Simulation summary

Mg3AlP3 (R3m); r2SCAN meta-GGA; density: 2.12 g/cm³; cohesive energy: 3.42 eV/atom
BaLuPt2 (Pmmn); r2SCAN meta-GGA; net moment: 0.00 μB per atom
UMg2Rh2 (I4/mmm); r2SCAN meta-GGA; largest atomic moment: 1.90 μB; magnetisation: 0.27 T; size of the spin polarisation at Fermi level: 13 %; lead of parallel spins over the best other order: 27 meV per magnetic atom
GaLiSi (F-43m, No. 216); r2SCAN+rVV10; theoretical least direct gap: 1.46 eV
La9InN6 (Cmmm); DFT (PBE); energy of formation: -1.07 eV per atom
VZn3 (Pm-3m, No. 221); DFT (PBE); net moment: 0.00 μB per atom
AgF8Sb (P-1, No. 2); HSE06 hybrid DFT; theoretical least direct gap: 2.81 eV
AlCl6Tb (R-3, No. 148), (01-12) surface plane; r2SCAN+rVV10; adsorption energy of CO by the try's functional: -0.64 eV
1.4 µm layer of doped (1 × 10¹⁵/cm³) Al4AsSb3; diode avalanche simulation with ionisation coefficients from HSE06-matched PBE bands and PBE phonons; breakdown voltage: 50.3 V
Cr3Si-type PtTi3, (111) surface plane; r2SCAN+rVV10; surface energy: 2.48 J/m²
CdCl4Tl2 (Fd-3m, No. 227); HSE06 hybrid DFT; theoretical band gap: 3.12 eV
SrBr2 (Pbca); r2SCAN+rVV10; density: 4.16 g/cm³; energy above competing phases: 7 meV/atom; cohesive energy: 4.05 eV/atom [measured: SrBr2 (P4/n): density 4.2 g/cm³ (297 K), cohesive energy 3.83 eV per atom (heats of formation)]
NdEuNi3As4 (P4mm); r2SCAN meta-GGA; energy of formation: -0.86 eV per atom
FNa (P6_3/mmc, No. 194), (10-10) surface plane; r2SCAN meta-GGA; surface energy: 0.59 J/m²
Sc4Ni2ZnSn (I4/mcm); r2SCAN meta-GGA; density: 5.09 g/cm³; cohesive energy: 4.28 eV/atom
N2STi3 (P4/nmm, No. 129); r2SCAN meta-GGA; density: 4.80 g/cm³; cohesive energy: 6.16 eV/atom; states at Fermi level: 0.413 per eV per atom
Cd2NTi2 (P-3m1, No. 164); r2SCAN meta-GGA; energy of formation: -0.91 eV per atom
CuScS2 (P3m1); r2SCAN+rVV10; net moment: 0.00 μB per atom
Ge3Hf5Si (P6_3/mcm, No. 193); BEEF-vdW; volume: 18.4 Å³ per atom
cubic Cl6K2Sn; the study of doping limits (r2SCAN+rVV10, against HSE06's band edges); n-type doping limit below the conduction-band bottom: 0.00 eV; p-type doping limit above the valence-band top: 1.49 eV; higher doping limit: 1.49 eV
carbon-doped GaAs with a dopant concentration of 10^16.4 cm⁻³, annealed at 400 °C after growth at 500 °C, an anion share of 0.2 and a hydrogen pressure of 10^−1 bar; VASP (PBEsol) (remark: an upper limit); log10 of the compensating charge per cm³: 12
C15 Rh2Y, (311) surface plane; DFT (PBE); surface energy: 1.76 J/m²
[Mg2(adc)₂(dabco)] (adc = acetylenedicarboxylate); our DFT code (PBE-D3); binding of NF3: 16.7 kJ/mol; density: 0.750 g/cm³; largest sphere that fits: 6.93 Å; largest sphere that passes: 5.7 Å
LiPaO3 (R-3m); r2SCAN+rVV10; volume: 12.3 Å³ per atom
LiMgPtSb (F-43m, No. 216); r2SCAN+rVV10; density: 8.58 g/cm³; energy above competing phases: 124 meV/atom; cohesive energy: 3.73 eV/atom; states at Fermi level: 0.08 per eV per atom
Ag2CdCl4 (Imma, No. 74); r2SCAN+rVV10; net moment: 0.00 μB per atom
Ni12Sn3Te2 (I4mm), wavelength: 633, thickness: 10; r2SCAN, from the optical spectrum; plasma energy of the free electrons: 2.50 eV
tetragonal scheelite BiO4V; r2SCAN meta-GGA; net moment: 0.00 μB per atom
AuLiMgSn (F-43m, No. 216); r2SCAN meta-GGA; volume: 18.7 Å³ per atom [measured: volume 16.89 Å³/atom (diffraction)]
ordered RhGe0.5Si0.5 (P2_1/m, No. 11); r2SCAN meta-GGA; volume: 14.4 Å³ per atom
ordered Mg0.75Zn0.25Te (P-43m, No. 215); BEEF-vdW; net moment: 0.00 μB per atom
NbN on a seven-monolayer aluminum nitride film on GaN strained by +0%, with indium in channel plane 2; our DFT code (PBE) (remark: planes in order from the GaN); sheet density: 19.9 10¹²/cm²; mean barrier height: 1.61 eV; least buckling of a nitride plane: 0.58 Å; depth of the electron gas: 3.82 Å; subband splitting: 0.820 eV